Relaxed structures from a DFT study of Co on Mo's site in MoTe2 (P63/mmc)

They can include metastable forms and reference structures, such as a clean host or a free molecule. Learned potentials proposed many of the starting structures, and made any amorphous part.

A periodic cell (CoMo17Te36, charge -3, net moment 2 μB), relaxed in DD-RSH-CAM with forces of up to 0.15 eV/Å left:
54
Lattice="10.6266 0 0 5.3133 9.2029 0 0 0 14.1809" pbc="T T T"
Te 5.332 0.979 1.648
Te 12.369 7.208 1.647
Te 10.606 4.192 1.747
Te 8.909 7.196 1.702
Te 1.805 0.956 1.793
Te 3.482 4.063 1.849
Te 7.11 4.09 1.814
Te 5.323 7.156 1.791
Te 8.864 1.009 1.875
Mo 3.685 1.907 3.538
Mo 6.913 1.977 3.543
Co 10.676 2.147 3.543
Mo 5.311 5.118 3.542
Mo 8.867 5.275 3.541
Mo 12.348 5.329 3.54
Mo 14.046 8.045 3.541
Mo 7.201 8.081 3.544
Mo 10.667 8.202 3.542
Te 8.859 1.009 5.208
Te 3.48 4.062 5.231
Te 1.804 0.952 5.291
Te 7.111 4.092 5.27
Te 10.61 4.191 5.34
Te 5.321 7.154 5.296
Te 5.322 0.978 5.435
Te 8.91 7.191 5.383
Te 12.369 7.206 5.436
Te 5.309 5.104 8.844
Te 8.853 5.11 8.849
Te 12.395 5.11 8.85
Te 7.079 8.177 8.848
Te 3.54 2.042 8.852
Te 7.087 2.045 8.852
Te 10.628 2.048 8.853
Te 10.623 8.18 8.861
Te 14.173 8.183 8.855
Mo 1.777 1.021 10.631
Mo 5.318 1.031 10.634
Mo 8.861 1.029 10.632
Mo 3.544 4.089 10.633
Mo 7.082 4.093 10.632
Mo 10.627 4.099 10.634
Mo 5.318 7.149 10.632
Mo 8.85 7.156 10.631
Mo 12.402 7.158 10.631
Te 3.539 2.041 12.416
Te 7.088 2.045 12.414
Te 10.628 2.046 12.412
Te 5.309 5.104 12.419
Te 8.849 5.11 12.416
Te 12.396 5.109 12.413
Te 7.081 8.177 12.413
Te 10.623 8.176 12.403
Te 14.172 8.181 12.408

A periodic cell (CoMo17Te36, charge -3, net moment 4 μB), relaxed in DD-RSH-CAM with forces of up to 0.11 eV/Å left:
54
Lattice="10.6266 0 0 5.3133 9.2029 0 0 0 14.1809" pbc="T T T"
Te 5.308 0.983 1.653
Te 8.89 7.221 1.667
Te 12.374 7.198 1.677
Te 1.821 0.969 1.76
Te 8.829 1.006 1.797
Te 3.498 4.066 1.834
Te 7.141 4.069 1.833
Te 10.607 4.177 1.775
Te 5.312 7.16 1.799
Mo 3.685 1.921 3.542
Mo 6.922 1.925 3.54
Co 10.681 2.07 3.543
Mo 5.319 5.107 3.541
Mo 8.887 5.337 3.541
Mo 12.367 5.295 3.539
Mo 7.199 8.084 3.543
Mo 14.047 8.088 3.545
Mo 10.631 8.208 3.542
Te 3.496 4.067 5.248
Te 7.142 4.069 5.247
Te 1.823 0.97 5.322
Te 8.827 1.006 5.29
Te 10.607 4.179 5.31
Te 5.313 7.159 5.289
Te 5.312 0.983 5.43
Te 8.892 7.218 5.417
Te 12.372 7.193 5.406
Te 3.538 2.045 8.848
Te 7.086 2.043 8.847
Te 8.854 5.112 8.846
Te 12.394 5.11 8.844
Te 7.08 8.18 8.845
Te 14.169 8.184 8.844
Te 10.625 2.046 8.858
Te 5.312 5.11 8.855
Te 10.624 8.182 8.865
Mo 1.782 1.018 10.631
Mo 5.315 1.035 10.635
Mo 8.849 1.021 10.632
Mo 3.538 4.09 10.632
Mo 7.093 4.089 10.632
Mo 10.628 4.107 10.634
Mo 5.316 7.164 10.632
Mo 8.848 7.157 10.632
Mo 12.408 7.155 10.63
Te 3.535 2.044 12.419
Te 7.089 2.042 12.421
Te 10.626 2.045 12.406
Te 5.313 5.109 12.409
Te 8.853 5.112 12.419
Te 12.396 5.112 12.418
Te 7.081 8.181 12.418
Te 10.628 8.177 12.4
Te 14.169 8.183 12.416

A periodic cell (CoMo17Te36, charge -1), relaxed in DD-RSH-CAM with forces of up to 0.15 eV/Å left:
54
Lattice="10.6266 0 0 5.3133 9.2029 0 0 0 14.1809" pbc="T T T"
Te 5.356 0.999 1.729
Te 7.024 4.138 1.744
Te 8.908 7.149 1.725
Te 12.384 7.179 1.662
Te 1.803 0.987 1.808
Te 3.49 4.077 1.802
Te 5.325 7.193 1.784
Te 8.941 1.09 1.926
Te 10.593 4.019 1.89
Mo 3.622 1.999 3.537
Co 10.779 1.967 3.542
Mo 6.986 2.144 3.541
Mo 5.272 5.14 3.543
Mo 8.732 5.159 3.544
Mo 12.382 5.276 3.546
Mo 7.171 8.103 3.545
Mo 14.067 8.079 3.54
Mo 10.689 8.155 3.54
Te 8.939 1.085 5.157
Te 10.6 4.009 5.172
Te 1.808 0.98 5.29
Te 3.489 4.077 5.282
Te 7.024 4.136 5.343
Te 8.912 7.147 5.349
Te 5.321 7.199 5.298
Te 5.347 1 5.355
Te 12.388 7.188 5.42
Te 3.539 2.046 8.854
Te 7.083 2.049 8.855
Te 10.625 2.045 8.854
Te 5.304 5.115 8.855
Te 8.851 5.111 8.855
Te 12.39 5.11 8.853
Te 7.082 8.179 8.855
Te 10.623 8.185 8.862
Te 14.169 8.187 8.856
Mo 1.773 1.026 10.632
Mo 5.315 1.033 10.634
Mo 8.859 1.032 10.634
Mo 3.538 4.094 10.632
Mo 7.082 4.096 10.633
Mo 10.625 4.092 10.633
Mo 5.314 7.163 10.633
Mo 8.856 7.159 10.634
Mo 12.402 7.161 10.631
Te 3.538 2.046 12.412
Te 7.085 2.049 12.411
Te 10.626 2.045 12.411
Te 5.304 5.114 12.409
Te 8.851 5.109 12.412
Te 12.39 5.11 12.41
Te 7.082 8.18 12.41
Te 10.626 8.182 12.404
Te 14.168 8.186 12.41

A periodic cell (CoMo17Te36, charge -1), relaxed in DD-RSH-CAM with forces of up to 0.14 eV/Å left:
54
Lattice="10.6266 0 0 5.3133 9.2029 0 0 0 14.1809" pbc="T T T"
Te 12.358 7.196 1.628
Te 5.338 0.974 1.676
Te 8.912 7.179 1.677
Te 1.866 0.955 1.774
Te 3.504 4.07 1.836
Te 7.068 4.115 1.764
Te 5.312 7.195 1.815
Te 8.828 1.022 1.868
Te 10.608 4.125 1.877
Mo 3.685 1.926 3.543
Co 10.755 1.956 3.539
Mo 6.933 2.059 3.543
Mo 5.322 5.121 3.542
Mo 8.767 5.276 3.541
Mo 12.389 5.352 3.541
Mo 7.23 8.096 3.542
Mo 14.01 8.076 3.543
Mo 10.659 8.152 3.541
Te 8.831 1.024 5.215
Te 3.502 4.072 5.247
Te 10.607 4.121 5.201
Te 1.866 0.955 5.309
Te 7.069 4.115 5.319
Te 5.312 7.193 5.271
Te 5.339 0.971 5.408
Te 8.914 7.178 5.407
Te 12.358 7.196 5.455
Te 3.538 2.049 8.855
Te 7.084 2.05 8.857
Te 10.625 2.046 8.854
Te 5.307 5.114 8.851
Te 8.852 5.109 8.856
Te 12.393 5.11 8.854
Te 7.079 8.179 8.856
Te 10.623 8.185 8.866
Te 14.169 8.185 8.853
Mo 1.774 1.027 10.633
Mo 5.315 1.035 10.634
Mo 8.86 1.03 10.632
Mo 3.542 4.097 10.633
Mo 7.082 4.098 10.633
Mo 10.627 4.093 10.632
Mo 5.312 7.161 10.632
Mo 8.853 7.158 10.633
Mo 12.403 7.16 10.631
Te 3.538 2.049 12.411
Te 7.086 2.049 12.41
Te 10.625 2.046 12.411
Te 5.306 5.116 12.414
Te 8.852 5.109 12.41
Te 12.393 5.111 12.411
Te 7.08 8.179 12.409
Te 10.624 8.181 12.4
Te 14.169 8.185 12.408

A periodic cell (CoMo17Te36, charge -1, net moment 4 μB), relaxed in DD-RSH-CAM with forces of up to 0.12 eV/Å left:
54
Lattice="10.6266 0 0 5.3133 9.2029 0 0 0 14.1809" pbc="T T T"
Te 5.304 0.972 1.637
Te 8.932 7.199 1.618
Te 12.354 7.174 1.641
Te 1.825 0.969 1.838
Te 3.519 4.081 1.805
Te 7.12 4.082 1.828
Te 10.597 4.166 1.839
Te 5.319 7.194 1.835
Te 8.826 1.013 1.873
Mo 6.872 1.944 3.54
Mo 3.704 1.976 3.542
Co 10.707 2.087 3.542
Mo 5.295 5.097 3.542
Mo 12.413 5.281 3.542
Mo 8.841 5.364 3.543
Mo 7.299 8.044 3.54
Mo 13.97 8.052 3.545
Mo 10.633 8.187 3.542
Te 1.823 0.97 5.245
Te 8.825 1.015 5.211
Te 10.596 4.166 5.245
Te 5.322 7.193 5.25
Te 3.519 4.081 5.278
Te 7.12 4.08 5.254
Te 5.306 0.973 5.444
Te 12.351 7.171 5.445
Te 8.928 7.203 5.465
Te 5.311 5.111 8.85
Te 3.537 2.046 8.854
Te 7.085 2.047 8.854
Te 10.624 2.043 8.855
Te 8.851 5.109 8.855
Te 12.396 5.107 8.854
Te 7.078 8.18 8.855
Te 10.628 8.183 8.869
Te 14.17 8.181 8.852
Mo 1.772 1.025 10.633
Mo 5.316 1.036 10.634
Mo 8.856 1.025 10.632
Mo 3.544 4.093 10.632
Mo 7.084 4.093 10.633
Mo 10.627 4.093 10.631
Mo 5.314 7.159 10.631
Mo 8.852 7.158 10.632
Mo 12.409 7.156 10.632
Te 3.537 2.046 12.411
Te 7.086 2.046 12.412
Te 10.623 2.044 12.409
Te 5.311 5.112 12.414
Te 8.851 5.109 12.409
Te 12.395 5.107 12.41
Te 7.079 8.178 12.409
Te 10.629 8.18 12.396
Te 14.171 8.18 12.41

A periodic cell (CoMo17Te36, charge +1, net moment 2 μB), relaxed in DD-RSH-CAM with forces of up to 0.10 eV/Å left:
54
Lattice="10.6266 0 0 5.3133 9.2029 0 0 0 14.1809" pbc="T T T"
Te 12.364 7.189 1.647
Te 5.324 0.984 1.655
Te 8.911 7.195 1.689
Te 1.831 0.963 1.81
Te 3.518 4.079 1.798
Te 7.09 4.092 1.777
Te 10.612 4.186 1.812
Te 5.314 7.159 1.774
Te 8.821 1 1.86
Mo 3.683 1.978 3.541
Mo 6.921 2.023 3.542
Co 10.702 2.09 3.542
Mo 5.308 5.11 3.542
Mo 8.809 5.258 3.543
Mo 12.421 5.28 3.542
Mo 14.063 8.039 3.541
Mo 7.172 8.07 3.54
Mo 10.665 8.2 3.542
Te 8.821 1 5.223
Te 1.831 0.963 5.275
Te 3.518 4.078 5.286
Te 7.09 4.091 5.306
Te 10.612 4.185 5.27
Te 5.315 7.158 5.309
Te 5.322 0.982 5.428
Te 8.91 7.195 5.394
Te 12.366 7.189 5.436
Te 3.537 2.045 8.858
Te 7.084 2.045 8.857
Te 10.623 2.042 8.857
Te 5.311 5.11 8.858
Te 8.852 5.111 8.858
Te 12.396 5.108 8.857
Te 7.081 8.179 8.858
Te 10.627 8.182 8.868
Te 14.17 8.18 8.856
Mo 1.772 1.025 10.633
Mo 5.316 1.034 10.633
Mo 8.857 1.025 10.632
Mo 3.543 4.092 10.632
Mo 7.087 4.093 10.633
Mo 10.628 4.092 10.631
Mo 5.315 7.16 10.632
Mo 8.855 7.159 10.632
Mo 12.407 7.157 10.632
Te 3.537 2.045 12.408
Te 7.085 2.046 12.409
Te 10.622 2.044 12.407
Te 5.31 5.111 12.407
Te 8.853 5.11 12.407
Te 12.395 5.108 12.407
Te 7.081 8.178 12.407
Te 10.628 8.18 12.397
Te 14.169 8.179 12.407

A periodic cell (CoMo17Te36, charge -2, net moment 3 μB), relaxed in DD-RSH-CAM with forces of up to 0.12 eV/Å left:
54
Lattice="10.6266 0 0 5.3133 9.2029 0 0 0 14.1809" pbc="T T T"
Te 5.33 0.972 1.635
Te 12.36 7.204 1.644
Te 8.909 7.192 1.664
Te 1.831 0.974 1.814
Te 8.832 1.002 1.833
Te 3.487 4.063 1.837
Te 7.106 4.086 1.811
Te 10.618 4.186 1.786
Te 5.32 7.174 1.815
Mo 3.717 1.921 3.541
Mo 6.918 1.959 3.54
Co 10.638 2.083 3.543
Mo 5.303 5.101 3.542
Mo 8.848 5.299 3.54
Mo 12.366 5.325 3.542
Mo 7.251 8.069 3.543
Mo 14.01 8.076 3.543
Mo 10.646 8.201 3.541
Te 3.487 4.062 5.246
Te 1.831 0.974 5.27
Te 8.829 1.003 5.25
Te 7.108 4.086 5.269
Te 10.619 4.186 5.299
Te 5.32 7.173 5.271
Te 5.33 0.972 5.446
Te 8.911 7.189 5.419
Te 12.359 7.204 5.44
Te 5.31 5.11 8.849
Te 12.397 5.109 8.85
Te 3.54 2.045 8.851
Te 7.086 2.047 8.855
Te 10.628 2.047 8.855
Te 8.852 5.109 8.851
Te 7.08 8.178 8.851
Te 10.624 8.181 8.866
Te 14.173 8.182 8.852
Mo 1.778 1.023 10.631
Mo 5.316 1.034 10.634
Mo 8.861 1.026 10.632
Mo 3.544 4.092 10.632
Mo 7.085 4.095 10.633
Mo 10.629 4.099 10.634
Mo 5.316 7.157 10.633
Mo 8.85 7.155 10.632
Mo 12.409 7.156 10.631
Te 3.539 2.045 12.415
Te 7.089 2.046 12.412
Te 10.629 2.045 12.409
Te 5.309 5.11 12.416
Te 8.851 5.109 12.415
Te 12.398 5.11 12.413
Te 7.08 8.179 12.412
Te 10.626 8.177 12.399
Te 14.172 8.18 12.411

A periodic cell (CoMo17Te36, charge -2, net moment 5 μB), relaxed in DD-RSH-CAM with forces of up to 0.16 eV/Å left:
54
Lattice="10.6266 0 0 5.3133 9.2029 0 0 0 14.1809" pbc="T T T"
Te 8.918 7.2 1.636
Te 5.304 0.976 1.655
Te 12.357 7.171 1.659
Te 1.824 0.951 1.789
Te 3.509 4.078 1.811
Te 7.128 4.08 1.83
Te 10.583 4.189 1.779
Te 5.321 7.195 1.837
Te 8.848 1.023 1.861
Mo 6.902 1.941 3.541
Mo 3.676 1.969 3.542
Co 10.707 2.082 3.541
Mo 5.297 5.096 3.542
Mo 12.393 5.262 3.542
Mo 8.858 5.354 3.541
Mo 7.295 8.062 3.543
Mo 13.979 8.075 3.544
Mo 10.629 8.183 3.542
Te 8.848 1.024 5.223
Te 1.823 0.949 5.294
Te 3.509 4.078 5.272
Te 7.128 4.079 5.251
Te 10.584 4.186 5.305
Te 5.321 7.193 5.251
Te 5.303 0.975 5.428
Te 8.919 7.195 5.449
Te 12.356 7.168 5.427
Te 8.852 5.11 8.85
Te 12.395 5.108 8.848
Te 7.079 8.178 8.848
Te 3.538 2.046 8.85
Te 7.085 2.046 8.851
Te 10.626 2.046 8.857
Te 5.311 5.111 8.851
Te 10.626 8.182 8.868
Te 14.17 8.182 8.851
Mo 1.779 1.022 10.631
Mo 5.315 1.038 10.633
Mo 8.854 1.024 10.632
Mo 3.539 4.091 10.632
Mo 7.087 4.092 10.632
Mo 10.627 4.102 10.633
Mo 5.315 7.162 10.632
Mo 8.847 7.154 10.631
Mo 12.41 7.153 10.631
Te 3.536 2.045 12.415
Te 7.087 2.045 12.414
Te 10.626 2.045 12.407
Te 5.31 5.111 12.412
Te 8.85 5.11 12.416
Te 12.396 5.108 12.415
Te 7.08 8.179 12.413
Te 10.626 8.178 12.396
Te 14.17 8.18 12.412

A periodic cell (CoMo17Te36, net moment 3 μB), relaxed in DD-RSH-CAM with forces of up to 0.18 eV/Å left:
54
Lattice="10.6266 0 0 5.3133 9.2029 0 0 0 14.1809" pbc="T T T"
Te 5.333 0.973 1.637
Te 12.36 7.208 1.643
Te 8.902 7.19 1.668
Te 1.831 0.99 1.843
Te 8.797 0.987 1.823
Te 3.51 4.074 1.844
Te 7.1 4.082 1.786
Te 10.627 4.161 1.845
Te 5.313 7.169 1.776
Mo 3.735 1.921 3.542
Mo 6.934 1.996 3.542
Co 10.593 2.026 3.541
Mo 5.347 5.135 3.542
Mo 8.811 5.289 3.543
Mo 12.386 5.349 3.542
Mo 7.199 8.054 3.541
Mo 14.066 8.067 3.541
Mo 10.643 8.199 3.542
Te 1.829 0.991 5.24
Te 3.51 4.074 5.24
Te 10.627 4.161 5.237
Te 8.798 0.987 5.259
Te 7.1 4.081 5.298
Te 5.313 7.168 5.307
Te 5.333 0.971 5.446
Te 8.901 7.192 5.416
Te 12.362 7.208 5.441
Te 3.54 2.047 8.856
Te 7.087 2.048 8.858
Te 10.628 2.045 8.856
Te 5.312 5.111 8.853
Te 8.854 5.11 8.857
Te 12.398 5.11 8.855
Te 7.081 8.181 8.857
Te 10.626 8.182 8.868
Te 14.172 8.182 8.857
Mo 1.775 1.027 10.633
Mo 5.317 1.034 10.633
Mo 8.862 1.028 10.633
Mo 3.546 4.094 10.632
Mo 7.087 4.096 10.633
Mo 10.631 4.095 10.632
Mo 5.318 7.159 10.632
Mo 8.854 7.159 10.632
Mo 12.407 7.158 10.631
Te 3.54 2.047 12.41
Te 7.088 2.047 12.408
Te 10.627 2.046 12.409
Te 5.311 5.112 12.412
Te 8.855 5.11 12.408
Te 12.398 5.11 12.409
Te 7.081 8.18 12.407
Te 10.627 8.179 12.397
Te 14.172 8.181 12.406
